Simulation summary

compound  space group  system  functional  remark  result  experimental value
GeBi<sub>4</sub>Te<sub>7</sub>  P-3m1, #164  +3% biaxial strain parallel to (0001)  r²SCAN  -  theoretical lowest direct band-gap energy E<sub>dir</sub> 0.449 eV  unstrained GeBi4Te7 (P-3m1): band gap 0.22 eV (0 K, intrinsic conductivity against temperature)
CdPbH3F3  Pmmm  -  SevenNet-l3i5 (machine-learned potential)  -  frequency of the lowest Γ-point optical mode (negative values denote imaginary frequencies) -295.6 1/cm  -
Sn3GeSi2N8  Pm  -1% biaxial strain in the (001) plane  PBEsol  -  theoretical energy band gap 1.02 eV  -
TaMo<sub>3</sub>S<sub>7</sub>Te  Cm, #8  -1% biaxial strain parallel to (100)  r²SCAN+D3(BJ)  -  cell volume per atom 18.9 Å3/atom  -
PbHgSe<sub>2</sub>  P-6m2, #187  external pressure of 1 GPa  PBE+D3(BJ)  -  cell volume per atom 32.6 Å3/atom  -
Mn<sub>3</sub>Ga  Pm, #6  -0.75% biaxial strain parallel to (001)  PBEsol  -  a-axis lattice constant 4.914 Å; b 4.153 Å; lattice constant c 5.162 Å; calculated density 8.405 g/cc; nearest-neighbor distance averaged over all atoms 2.426 Å; smallest first-neighbour distance of manganese 2.395 Å  unstrained Mn3Ga (tetragonal, I4/mmm): density 7184 kg/m³ (300 K, from X-ray cell)
ordered TiSi<sub>0.75</sub>Ge<sub>0.25</sub>  P2/m, #10  -  PET-OMat-S (machine-learned potential)  -  frequency of the lowest Γ-point optical mode (negative values denote imaginary frequencies) 80.51 1/cm  -
ZnSiO<sub>3</sub>  C2/m, #12  -2.25% [010] uniaxial strain, lateral dimensions fixed  GLLB-SC  doubtful  hole effective mass m<sub>h</sub>* harmonically averaged over directions 1.457 m_0  -
Ti4MoCN4  Imm2, no. 44  -  PBE  -  a-axis lattice constant 3.012 Å; b 4.270 Å; lattice constant c 15.22 Å; calculated density 6.030 g/cc; nearest-neighbor distance averaged over all atoms 2.125 Å; smallest first-neighbour distance of molybdenum 2.135 Å  -
TaTeSe  -  two-dimensional structure  r²SCAN  -  E<sub>vac</sub> − E<sub>F</sub> 5.18 eV  -
Fe<sub>2</sub>RuNi  P4/mmm, #123  -  PET-OMat-S (machine-learned potential)  not the ground state  ΔE<sub>f</sub> 0.12 eV per atom  -
NaCl-type AgCl  -  -  PBE  -  theoretical energy band gap 0.91 eV  band gap 3.2 eV (rock-salt, 300 K, indirect)
RuV<sub>2</sub>NbO<sub>8</sub>  Cm, #8  ε_[001] = +1.5%, uniaxial  PBEsol  -  cell volume per atom 12.0 Å3/atom  -
Fe2TiO5  Cmc21  +3% uniaxial strain along [100]  revPBE  -  net magnetization 0.00 μ_B/atom  -
LiCuIn<sub>2</sub>Se<sub>4</sub>  I-4, #82  -3.6% biaxial strain parallel to (001)  HSE06  -  theoretical energy band gap 1.30 eV  unstrained LiCuIn2Se4 (alloy, I-42d): band gap 1.5 eV
LaCoO3  Imma  spins ferromagnetic  PBEsol  -  cell volume per atom 10.9 Å3/atom  LaCoO3 (Pm-3m): volume 11.15 Å³/atom (diffraction)
ordered Sn<sub>0.5</sub>Ge<sub>0.5</sub>  R3m, #160  +1% biaxial strain parallel to (0001)  GFN1-xTB (tight binding)  -  E<sub>strain</sub> 1.686 meV atom⁻¹; ⟨σ<sub>∥</sub>⟩ (tension positive) 0.803 GPa  -
HfSnS4  Cmmm  +1.5% biaxial strain in the (001) plane  PBEsol  -  cell volume per atom 22.9 Å3/atom  -
monoclinic Li<sub>2</sub>SO<sub>4</sub>  -  ε_[010] = -0.75%, uniaxial  r²SCAN+D3(BJ)  -  electron band mass 0.63 m_0  -
TiTaNbN3  Imm2  -  PET-MAD-S 1.6 (machine-learned potential)  without LO-TO splitting  maximum zone-center phonon frequency (no LO-TO splitting) 577 1/cm  -
Be<sub>2</sub>C  Fm-3m, #225  -  PBEsol  -  frequency of the lowest Γ-point optical mode (negative values denote imaginary frequencies) 647.9 1/cm  -
Ba<sub>5</sub>Ge<sub>3</sub>H  I4/mcm, #140  -  PBE+D3(BJ)  -  ΔE<sub>f</sub> -0.59 eV per atom  -
ordered W<sub>0.5</sub>Mo<sub>0.5</sub>N  P6<sub>3</sub>/mmc, #194  -1.5% biaxial strain parallel to (0001)  r²SCAN  -  cell volume per atom 9.9 Å3/atom  -
TaCo  P-6m2  -  EAM (force field)  -  cell volume per atom 13.9 Å3/atom  -
SnMoS<sub>3</sub>Se  P3m1, #156  -  PBEsol  doubtful: it includes the strain energy of another functional's geometry  ΔE<sub>f</sub> -0.44 eV per atom  -
KScSn2O6  P4/mmm  on the lattice of KYSn2O6  PBE  -  theoretical energy band gap 1.35 eV  -
wurtzite InAs  -  -  PBE  -  bulk modulus K 48 GPa  InAs (F-43m): bulk modulus 58 GPa (300 K)
Si<sub>2</sub>C<sub>3</sub>  I-4m2, #119  ε_[001] = +2.4%, uniaxial  r²SCAN  -  cell volume per atom 9.5 Å3/atom  -
Fe<sub>3</sub>PtPd<sub>4</sub>Ni<sub>4</sub>  Pmm2, #25  strained +2.25% in shear between [100] and [010]  PBE  -  net magnetization 1.12 μ_B/atom  -
NbP  P6<sub>3</sub>/mmc, #194  -  PBE  -  average DOS within approximately ±0.2 eV of the Fermi level 0.425 states/eV per atom; polycrystalline shear modulus in the Voigt-Reuss-Hill approximation 108.9 GPa; isotropic Young's modulus in the Voigt–Reuss–Hill (VRH) scheme 273.1 GPa; total-energy difference E − E_I41md 54.79 meV atom⁻¹; ν<sub>VRH</sub> 0.254; polycrystalline longitudinal sound velocity 7.156 km s⁻¹  -
nitratine (NaNO<sub>3</sub>)  -  ε_[11-20] = -0.5%, uniaxial  PBE  -  cell volume per atom 13.1 Å3/atom  unstrained NaNO3 (R-3c): volume 12.50 Å³/atom (diffraction)
cubic SrF<sub>2</sub>  -  -0.5% biaxial strain parallel to (110)  GW (G0W0 from PBE)  -  theoretical energy band gap 10.22 eV  -